| crystal | space group | case | experimental value | functional | result |
|---|---|---|---|---|---|
| PbCl4 | I-42m | at 6 GPa | PbCl4 (C2/c) at ambient pressure: volume = 30.40 Å³/atom (150 K, diffraction) | HSE06+D3 | volume per atom 24.1 Å^3/atom |
| Pb2ZnSSe2 | Imm2 | - | - | r2SCAN | wavenumber of the lowest-lying optical phonon at the Brillouin zone centre (negative if imaginary) -101.9 1/cm |